| crystal | space group | case | functional | remark | volume [Å³/atom] | measured |
|---|---|---|---|---|---|---|
| Si3C5 | P-43m | - | WC | - | 9.1 | - |
| wurtzite InSb | - | - | PBEsol | - | 34.6 | InSb (F-43m): volume = 34.12 Å³/atom (diffraction) |
| Mo2CoS4 | C2/m | +1% biaxial strain in the (010) plane | PET-OMat-S (machine-learned potential) | - | 15.5 | unstrained Mo2CoS4 (C2/m): volume = 15.82 Å³/atom (diffraction) |
| NbO$_4$P | Cmcm | - | PBE | - | 11.4 | - |
| Au$_3$Ba$_2$O$_8$Sb$_3$ | R32 | - | MACE-MPA-0 (machine-learned potential) | - | 16.9 | - |
| Ga$_2$InN$_3$ | P6$_3$mc | - | r2SCAN | - | 12.7 | - |
| Cu$_2$GeO$_6$Sn | R3 | - | PBEsol | - | 10.3 | - |
| IKO$_4$ | I4$_1$/a | - | PBE | - | 18.6 | volume = 17.49 Å³/atom (diffraction) |
| Heusler Ni$_2$SnTi | - | - | LAK | - | 14.6 | volume = 14.11 Å³/atom (diffraction) |
| Cl$_2$Li$_5$N | R$\bar{3}$m | +0.75% uniaxial strain parallel to [1$\bar{1}$00] | PET-MAD-S 1.6 (machine-learned potential) | - | 13.7 | - |
| InLiLu$_4$S$_8$ | F$\bar{4}$3m | - | PBEsol | - | 23.1 | - |
| Cd3P2 | Pn-3m | - | LDA | - | 22.9 | volume = 22.25 Å³/atom (diffraction) |
| Hf$_2$S$_3$Te$_3$V | Cm | - | rev-vdW-DF2 | doubtful | 24.0 | - |
| Cd$_3$SeTe$_2$ | I$\bar{4}$m2 | - | bond-order (force field) | - | 31.7 | - |
| CdGa$_2$GeN$_4$ | I$\bar{4}$ | under biaxial strain of +1.5% in the (001) plane | PBEsol | - | 12.3 | - |
| GeSiTi$_2$ | P2/m | under biaxial strain of +1.5% in the (001) plane | PBEsol | - | 15.1 | - |
| B11 ZrAg | P4/nmm | -1% biaxial strain in the (100) plane | EAM (force field) | - | 20.3 | unstrained ZrAg (P4/nmm): volume = 19.85 Å³/atom (diffraction) |
| HfO$_8$Zr$_3$ | P$\bar{4}$m2 | +0.8% uniaxial strain parallel to [110] | r2SCAN | - | 11.3 | - |
| β-Y2Si2O7 | C2/m | -1% biaxial strain in the (100) plane | SevenNet-l3i5 (machine-learned potential) | - | 13.3 | unstrained Y2Si2O7 (C2/m): volume = 12.92 Å³/atom (280 K, diffraction) |
| CdS$_6$Te$_2$Zn$_7$ | P3m1 | under biaxial strain of +1% in the (11$\bar{2}$0) plane | PBEsol | - | 22.2 | - |
| TaNbC | P3m1 | +0.75% biaxial strain in the (0001) plane | PBEsol | - | 13.9 | - |
| ZnB4Ge | Pmmm | - | SevenNet-0 (machine-learned potential) | doubtful: it relaxed to a cell whose proportions differ from the given one's by over 8% | 10.3 | - |
| CoNiGeSi | Pm | +1% biaxial strain in the (001) plane | PET-OMat-S (machine-learned potential) | - | 12.8 | - |
| CuLi$_2$O$_2$Rb | I4mm | - | MACE-MPA-0 (machine-learned potential) | doubtful: it relaxed to a cell whose proportions differ from the given one's by over 8% | 13.8 | - |
| AlGaN$_2$ | P3m1 | - | PET-OMAD-S (machine-learned potential) | - | 10.9 | - |
| YbSi | Cmcm | +1.6% uniaxial strain along [100] | r2SCAN | - | 23.1 | - |
| Mg6Sb3As | R-3m | at 1 GPa | PBEsol | - | 26.7 | - |
| Be$_2$Br$_6$Zn | C222 | - | PBEsol | - | 33.3 | - |
| LaO$_3$Sc | R$\bar{3}$c | - | SevenNet-0 (machine-learned potential) | - | 13.6 | LaO3Sc (Pnma): volume = 13.31 Å³/atom (diffraction) |
| LuO$_7$Si$_2$Y | C2 | under biaxial strain of -0.75% in the (001) plane | PBE | - | 12.9 | - |
| AlAsInSb | Pmm2 | - | PBE | - | 29.7 | - |
| TaWMo2C4 | P-6m2 | -3% uniaxial strain along [1-100] | PBEsol | - | 12.0 | - |